Computed values

r2SCAN+rVV10 gives HfS2 in R-3m an atomic volume of 22.9 Å3/atom.
DFT (r2SCAN) gives YbZnIn in P6₃/mmc an atomic volume of 22.7 Å3/atom.
DFT (r2SCAN) gives GaAl₂N₃ in Cc an atomic volume of 10.7 Å3/atom.
r2SCAN+rVV10 predicts that Sr2Bi2O2Te3 in C2/m has an atomic volume of 27.9 Å3/atom.
DFT (r2SCAN) gives BeAs2 in C2/c an atomic volume of 18.9 Å3/atom.
r2SCAN+rVV10 predicts that zinc hexafluoroantimonate in P1̄ has an atomic volume of 12.7 Å3/atom.
DFT (r2SCAN) predicts that Na₂MgCl₄ in Pbam has an atomic volume of 22.2 Å3/atom.
DFT (r2SCAN) predicts that nitratine (sodium nitrate) in R3̄c has an atomic volume of 12.2 Å3/atom. Experimentally, it has a volume of 12.69 Å³/atom (diffraction).